DFT results

[HSE03] Ti3CuZn2(110) surface [#123], t_film = 7.8 Å: calculated electronic band gap = 0.00 eV
[HISS] FrInO2(110) surface [#122], t_film = 6.7 Å: calculated electronic band gap = 3.37 eV
[DFT (r2SCAN)] TiRh3 [P63/mmc], (10-11) surface, 9.5 Å film: calculated electronic band gap = 0.00 eV; vs experimental value: bulk TiRh3 (Pm-3m): band gap 0 eV (a metal, no gap)
[SCAN+rVV10] Mg3Pd(11-20) surface [#194], t_film = 4.6 Å: calculated electronic band gap = 0.00 eV
[hybrid DFT (HSE06)] MnFe3(0001) surface [#194], t_film = 5.8 Å: calculated electronic band gap = 0.00 eV
[HSE12+SOC] CuHg2BS4 [#82]: calculated electronic band gap = 1.59 eV
[r2SCAN+D3(BJ)] CuGeP2 [#122]: calculated electronic band gap = 0.00 eV
[HSE03] wolframite-type scandium tantalate(110) surface, t_film = 7.3 Å: calculated electronic band gap = 4.81 eV
[hybrid DFT (HSE06)] CaSc4Ga5(110) surface [#123], t_film = 7.1 Å: calculated electronic band gap = 0.00 eV
[N12-SX] Rb2HfCl6 [R-3]: calculated electronic band gap = 5.56 eV
[DFT (LDA)] HfTaS2Se2 [Cm]: calculated electronic band gap = 0.00 eV
[hybrid DFT (HSE06)] ScFe4P2(100) surface [#136], t_film = 10.2 Å: calculated electronic band gap = 0.00 eV
[hybrid DFT (HSE06)] Y2PtAs2, (11-20) surface slab, ≈8-Å-thick layer, indices in the ordered crystal's lattice basis: calculated electronic band gap = 0.41 eV
[HISS] YAg2Al(110) surface [#225], t_film = 11.9 Å: calculated electronic band gap = 0.00 eV
[hybrid DFT (HSE06)] Mg3AgCu2 [#123]: calculated electronic band gap = 0.00 eV
[hybrid DFT (HSE06)] Zr2NiS4(010) surface [#8], t_film = 9.1 Å: calculated electronic band gap = 0.99 eV
[DFT (LDA)] rutile-type silica: calculated electronic band gap = 5.81 eV; vs experimental value: optical gap 8.75 eV (single crystal, 290 K, optical absorption threshold)
[DFT (r2SCAN)] CsRbPtBi2 [#63]: calculated electronic band gap = 0.64 eV
[DFT (r2SCAN)] BaSnCuSe3, (001) surface slab, ≈9-Å-thick layer with the outermost Se substituted by Te, indices in the ordered crystal's lattice basis: calculated electronic band gap = 0.00 eV
[HSE06+D3] Pd3V2S8 [P-3m1], sheet, 2 layers: calculated electronic band gap = 2.42 eV
[DFT (r2SCAN)] lithium tungstate-IV(001) surface, t_film = 12.5 Å: calculated electronic band gap = 4.32 eV; vs experimental value: bulk Li2WO4 (R-3): optical gap 4.1 eV (direct allowed Tauc fit, UV-Vis Kubelka-Munk Tauc plot)
[HISS] Yb4Ni8Sn3Pb [#123]: calculated electronic band gap = 0.00 eV
[hybrid DFT (HSE06)] HfVGe(100) surface [#129], t_film = 7.3 Å: calculated electronic band gap = 0.00 eV
[HISS] CaMg3 [#194]: calculated electronic band gap = 0.00 eV